formula  space group  case  method  result  measured
VTcCl6  P-31c  -  r2SCAN+U+rVV10  volume per atom 23 Å^3/atom  -
NdCu3FeTi3O12  R-3  -  r2SCAN+U  stabilization energy of the most stable spin configuration found, collinear or not, relative to the trial's own configuration 0.0 meV per magnetic atom; stabilisation energy of non-collinear magnetic order at fixed crystal structure 0.0 meV per magnetic atom; stabilisation energy of non-collinear magnetic order with respect to the lowest-energy collinear order 0.0 meV per magnetic atom; E(lowest coplanar or collinear) − E(noncoplanar) 0.0 meV per magnetic atom; energy of the FM state above the lowest magnetic order (collinear or noncollinear) 26 meV per magnetic atom  -
CsBa2Ta3O10  P4/mmm, #123  -  r2SCAN  E_f -3.2 eV per atom  -
CuTe  Pmmn  no spin  PBE  volume per atom 26 Å^3/atom  CuTe (Pmmn): volume 22.45 Å³/atom (diffraction)
FeAlO2(OH)2  Pm  -  r2SCAN  volume per atom 8 Å^3/atom  -
Sr2HfReO6  P21/c, #14  -  r2SCAN  magnetic moment 0.2 μB per atom  -
KBaW2O3N3  Cmc21, #36  -  r2SCAN  volumetric mass density 7.43 g/cc; energy of cohesion 5.82 eV per atom  -
PbCl2-type tin dichloride  -  -  r2SCAN+rVV10  modulus of rigidity 10 GPa; Young's modulus E 25 GPa  -